First-principles data

Formula & Symmetry & Case & Method & Result & lab value \\
\hline
ordered Sn$_{0.2}$Si$_{0.8}$C & R3m, No. 160 & - & SevenNet-l3i5 (machine-learned potential) & formation enthalpy 0.0 eV/atom & - \\
willemite-II Si3N4 & I-43d & -0.75% uniaxial strain along [111] & DFT (PBEsol) & V/N 10 Å³/atom & unstrained Si3N4 (P63/m): volume 10.40 Å³/atom (295 K, diffraction) \\